Calculated properties

* Li$_2$ZrN$_2$ (P$\bar{3}$m1, no. 164), uniaxially strained by -1.5% along [11$\bar{2}$0]: PBEsol atomic volume 10 Å3/atom
* GeSi$_4$ (R$\bar{3}$m, no. 166): GFN1-xTB (tight binding) atomic volume 22 Å3/atom
* Ga$_3$AlO$_6$ (Cm, no. 8), uniaxially strained by +2% along [001]: GFN1-xTB (tight binding) atomic volume 11 Å3/atom
* MnO2 (P42nm), +3% biaxial strain in the (001) plane: PET-OMat-S (machine-learned potential) atomic volume 10 Å3/atom [measured: unstrained MnO2 (P42/mnm): volume = 9.24 Å³/atom (diffraction)]
* In$_3$Ga$_2$Sb$_4$As (Imm2, no. 44): PBEsol atomic volume 31 Å3/atom
* In$_2$BSb$_3$ (I$\bar{4}$m2, no. 119): PET-OMat-S (machine-learned potential) atomic volume 30 Å3/atom
* Ti$_3$AlC$_2$ (P6$_3$/mmc, no. 194), (0001) plane strained biaxially by -1%: PBEsol atomic volume 12 Å3/atom
* WMoTe$_4$ (C2/m, no. 12), uniaxially strained by -0.8% along [001]: rev-vdW-DF2 atomic volume 25 Å3/atom
* PtSSe (P3m1, no. 156): PBE+D3(BJ) atomic volume 18 Å3/atom
* ThO$_2$ (I4$_1$/amd, no. 141): r2SCAN atomic volume 20 Å3/atom [measured: ThO2 (Fm-3m): volume = 14.63 Å³/atom (diffraction)]
* RhCo (R$\bar{3}$m, no. 166), uniaxially strained by -1% along [11$\bar{2}$0]: PBE atomic volume 13 Å3/atom
* cubic BaTiO3 (Pm-3m), -1.6% uniaxial strain along [110]: r2SCAN atomic volume 13 Å3/atom [measured: unstrained BaTiO3 (Pm-3m): volume = 12.86 Å³/atom (diffraction)]
* Sn2PbZrO6 (Fm-3m): PBEsol atomic volume 14 Å3/atom
* zinc-blende CdS (F$\bar{4}$3m, no. 216), uniaxially strained by +2% along [001]: PBE+D3 atomic volume 26 Å3/atom [measured: unstrained CdS (F-43m): volume = 24.81 Å³/atom (diffraction)]
* Co$_3$Sn$_3$Si (Cm, no. 8): PET-OMAD-S (machine-learned potential) atomic volume 16 Å3/atom
* Co$_3$PtGeSi$_3$ (R3, no. 146), (0001) plane strained biaxially by +2.4%: PBE atomic volume 13 Å3/atom
* GeSi$_5$N$_8$ (Pm, no. 6), uniaxially strained by -3% along [010]: PET-OMAD-S (machine-learned potential) atomic volume 11 Å3/atom
* WMoS$_4$ (P$\bar{6}$m2, no. 187), uniaxially strained by -1.2% along [11$\bar{2}$0]: GFN1-xTB (tight binding) atomic volume 17 Å3/atom
* D019 Fe3Sn (P63/mmc), spins ferromagnetic: PBE atomic volume 14 Å3/atom [measured: Fe3Sn (P63/mmc): volume = 13.98 Å³/atom (diffraction)]
* HfNb$_3$N$_4$ (C2/m, no. 12): PET-OMat-S (machine-learned potential) atomic volume 11 Å3/atom
* W$_5$Mo$_2$N$_7$ (P$\bar{6}$m2, no. 187), uniaxially strained by +2% along [0001]: r2SCAN atomic volume 10 Å3/atom
* Pd (I4/mmm, no. 139): EAM (force field) atomic volume 15 Å3/atom [measured: Pd (Fm-3m): volume = 14.71 Å³/atom (diffraction)]
* NiAgIn (P3m1, no. 156), uniaxially strained by -1% along [1$\bar{1}$00]: CHGNet 0.3.0 (machine-learned potential) atomic volume 17 Å3/atom
* MgTiSc$_2$ (Pmm2, no. 25), 8 GPa: PBEsol atomic volume 19 Å3/atom
* TiSiO$_4$ (I4$_1$md, no. 109): PBEsol atomic volume 9 Å3/atom
* ZrSiO4 (F-43m): LAK atomic volume 23 Å3/atom [measured: ZrSiO4 (I41/amd): volume = 10.88 Å³/atom (diffraction)]
* Ge$_3$Si$_7$ (R3m, no. 160), (0001) plane strained biaxially by +1%: Tersoff (force field) atomic volume 21 Å3/atom
* Nb$_7$Ni$_6$ (R$\bar{3}$m, no. 166), (0001) plane strained biaxially by +3%: CHGNet 0.3.0 (machine-learned potential) atomic volume 15 Å3/atom
* La2AgGe3Si3 (Amm2): revPBE atomic volume 23 Å3/atom
* Pb$_3$Zr$_2$TiO$_9$ (Cm, no. 8), uniaxially strained by +0.75% along [001]: CHGNet 0.3.0+D3(BJ) (machine-learned potential) atomic volume 14 Å3/atom
* YBiSc2In2N6 (C2), at 2 GPa: PBE atomic volume 13 Å3/atom
* Na$_2$MgSiO$_4$ (C222$_1$, no. 20): PBEsol atomic volume 13 Å3/atom [measured: Na2MgSiO4 (Pc): volume = 12.65 Å³/atom (diffraction)]